First-principles data

Within LDA, otavite (CdCO3) in R-3c is found to have a volume of 10.9 Å³ per atom. Measurements on it find a volume of 11.39 Å³/atom (diffraction). Within GGA-PBE, AlBN2 in P-4m2, tetragonal is found to have a volume of 8.2 Å³ per atom. MgZnTe2 in P-4m2, tetragonal (-4.5% biaxial strain parallel to (001)) was studied in GGA-PBE, where its volume equals 30.5 Å³ per atom. rock-salt LaTe was studied in LDA, where its volume equals 31.8 Å³ per atom. In the lab, it shows a volume of 33.22 Å³/atom (diffraction). D022 TaNi3 in I4/mmm was studied in LDA, where its volume equals 11.6 Å³ per atom. Experimentally, it has a volume of 12.26 Å³/atom (diffraction). Within PBE+D3, SrMg2N2 in P-3m1 is found to have a volume of 14.7 Å³ per atom. Within GGA-PBE, Ag in Fm-3m is found to have a volume of 17.9 Å³ per atom. As measured, it has a volume of 17.05 Å³/atom (293 K, diffraction). Within PET-OMAD-S (machine-learned potential), CaGaGeH in P3m1, trigonal is found to have a volume of 16.9 Å³ per atom. Experimentally, CaGaGeH (P3m1) has a volume of 17.90 Å³/atom (diffraction). Within GGA-PBE, ZrS in P4/nmm is found to have a volume of 17.9 Å³ per atom. In experiments on ZrS (P4/nmm), the volume is 19.88 Å³/atom (diffraction). Within PBE+rVV10L, B2 ScRu in Pm-3m, cubic is found to have a volume of 16.4 Å³ per atom. Experiment gives it a volume of 16.43 Å³/atom (diffraction). Within GGA-PBEsol, W2Ta in P-3m1, trigonal is found to have a volume of 16.2 Å³ per atom. AgZn in Fd-3m, cubic was studied in PET-OMat-S (machine-learned potential), where its volume equals 16.4 Å³ per atom. Experimentally, AgZn (Pm-3m) has a volume of 15.72 Å³/atom (diffraction). delafossite InCuO2 was studied in PET-OMAD-S (machine-learned potential), where its volume equals 13.7 Å³ per atom. In the lab, InCuO2 (R-3m) shows a volume of 13.60 Å³/atom (diffraction). TiSiC2 in P-4m2, tetragonal was studied in GGA-PBE, where its volume equals 11.9 Å³ per atom. Within GGA-PBEsol, Cs3KF4 in Pm-3m, cubic is found to have a volume of 25.0 Å³ per atom. Ge (under 3 GPa pressure) was studied in GGA-PBE, where its volume equals 22.9 Å³ per atom. When Ge (Fd-3m) at ambient pressure is measured, the volume is 22.63 Å³/atom (298 K, diffraction).